Calculated properties

Crystal & Space group & Case & Method & Remark & Result & experiment \\
\hline
MgZn3S4 & P3m1 & - & HSE06@PBE & - & calculated max. energy gap near EF 3.309 eV; calculated energy gap between occupied and unoccupied states 3.309 eV & Zn0.75Mg0.25S (alloy, P63mc): band gap 3.95 eV (film, 300 K, optical transmission) \\
cubic Ag2Na & Fd-3m & neutral Ag-site vacancy (VAg), supercell size: 24 atoms, chemical potential limit: Ag-rich & PBE+D3(BJ) & doubtful: it includes the strain energy of another functional's geometry & formation enthalpy 0.96 eV & - \\
orthorhombic In2PtSr(001) surface & Cmcm & thickness t = 3.9 Å & WC & doubtful & DOS within ~0.2 eV of EF 1.147 states/eV per atom & - \\
monoclinic ordered Hf0.5Ti0.5O2 & C2/m & - & rev-vdW-DF2 & doubtful: it includes the strain energy of another functional's geometry & E_form -3.49 eV atom⁻¹ & HfTiO4 (orthorhombic alpha-PbO2 type, disordered, Pbcn): formation enthalpy -2034 kJ/mol (powder, 298 K, oxide-melt solution calorimetry with tabulated oxide enthalpies) \\
tetragonal ordered AgBr0.25Cl0.25I0.5 & I4mm & - & PBE+D3(BJ) & - & calculated minimum vertical band gap 1.031 eV & - \\
NbSiC2 & P63mc & (10-10) surface, 8.2 Å film & LDA & - & electron work function 4.10 eV & - \\
orthorhombic ordered In0.4Al0.6As & Imm2 & - & HSEsol & - & calculated band gap 1.48 eV & - \\
wurtzite indium arsenide & - & neutral As antisite on the In site (AsIn), supercell size: 36 atoms, chemical potential limit: As-rich & GGA-PBEsol & - & formation enthalpy 1.16 eV & - \\